[r²SCANh] rock-salt lithium hydride: calculated energy gap = 4.21 eV
[DD-r²SCANH] rutile magnesium difluoride (P4₂/mnm, no. 136), using the r²SCAN-relaxed structure: calculated energy gap = 13.74 eV; vs observed: optical gap 11.8 eV (single crystal)
[PBEsol with ACBN0's U's] α-gallium mononitride, using the r²SCAN-relaxed structure: calculated energy gap = 3.85 eV; vs observed: band gap 3.39 eV (300 K)
[CAM-B3LYP] CaWO₄ (calcium wolframate) (I4₁/a, no. 88), using the r²SCAN-relaxed structure: calculated energy gap = 8.92 eV
[r²SCAN0] B₄C (tetraboron carbide) (Cm, no. 8), using the r²SCAN-relaxed structure: calculated energy gap = 4.68 eV; vs observed: B4C (icosahedral, R-3m): band gap 2.0 eV
[DFT-PBE] rutile MnF2 (P42/mnm): calculated energy gap = 2.24 eV; vs observed: band gap 9.0 eV (rutile)
[PBE+D3] kesterite CZGeS (I-4, no. 82): calculated energy gap = 0.64 eV; vs observed: band gap 2.25 eV (single crystal, spectroscopic ellipsometry at room temperature)
[PBE0] Ba₃P₃O₁₀Cl (Pca2₁, no. 29): calculated energy gap = 7.78 eV